rSCAN predicts that InGa3Al2P6 (space group P-4m2) (ε_biax = -3% in the (110) plane) has a calculated band gap E_g of 1.4 eV.
GGA-PBE gives CrMnS2 (space group Imm2) a density ρ of 4.546 g/cm^3, an average nearest-neighbour interatomic distance of 2.467 Å, a length of lattice vector a of 3.534 Å, a length of lattice vector b of 11.46 Å, a lattice parameter c of 6.168 Å and a S-site bond length averaged over the 6 nearest neighbours of 2.501 Å.
GGA-PBEsol gives Mg2Pd3O8 (space group P6_3mc) a lowest zone-center optical phonon frequency (negative if imaginary) of 78.58 cm-1.
PET-OMat-S+D3(BJ) (machine-learned potential) gives AlGaN2 (space group P4/mmm) an average volume per atom of 9 Å³/atom.
PET-OMat-S (machine-learned potential) predicts that Ru2Ir2Co (space group R3m) (+3% strain applied along the [0001] axis) has an energy difference ΔE with respect to the unstrained lattice of 17.94 meV atom⁻¹ and a uniaxial stress (tension positive) of 13.55 GPa.
BLYP predicts that ZrRuC (space group P-62m) (ε_biax = +1.2% in the (11-20) plane) has an average volume per atom of 14 Å³/atom.
GGA-PBE gives MnFeCo6 (space group P4/mmm) (P = 6 GPa) a magnetic moment per atom of 0.7 μ_B/atom.
GGA-PBE gives Ti2CN (space group R-3m) (ε_biax = -1% in the (0001) plane) a calculated band gap E_g of 0.0 eV.
r2SCAN meta-GGA predicts that Co4GaGe3 (space group R3) (remark: doubtful: it includes the strain energy of another functional's geometry) has a ΔH_f of -0.1 eV per atom.
SevenNet-0 (machine-learned potential) predicts that HgAgO (space group F-43m) has a ΔH_f of 0.1 eV per atom.
r2SCAN meta-GGA predicts that Hf3SiO8 (space group Immm) (ε_biax = -0.75% in the (100) plane) has a length of lattice vector a of 6.203 Å, a length of lattice vector b of 6.514 Å, a lattice parameter c of 6.577 Å, a density ρ of 8.643 g/cm^3, an average nearest-neighbour interatomic distance of 1.901 Å and a d_min(Si–first shell) of 1.802 Å.
GW (G0W0@PBE) gives Sr2SnTiO6 (space group P4/mmm) (initially P4/mmm) a calculated min. direct gap of 4.064 eV.
GGA-PBEsol gives GaSe (space group I4/mcm) (-1.2% strain applied along the [110] axis) an energy difference ΔE with respect to the unstrained lattice of 0.606 meV atom⁻¹ and a uniaxial stress (tension positive) of -0.625 GPa.
PET-OMAD-S+D3(BJ) (machine-learned potential) predicts that Bi4Te2Se (space group R-3m) ([1-100] axis strained by +1.6%, remaining dimensions unchanged) (remark: without LO-TO splitting) has a highest phonon wavenumber at q = 0 (without LO–TO splitting) of 134 cm-1.
LAK predicts that HfZrGe2O8 (space group I-4) (remark: doubtful) has a hole eff. mass (directional harmonic avg.) of 1.536 m_0.
DFT-LDA predicts that anatase TiO2 (ε_biax = -1.5% in the (001) plane) has a calculated min. direct gap of 2.438 eV. Experimentally, unstrained TiO2 (anatase, I41/amd) has a smallest direct gap of 3.98 eV (experiment quoted from earlier work).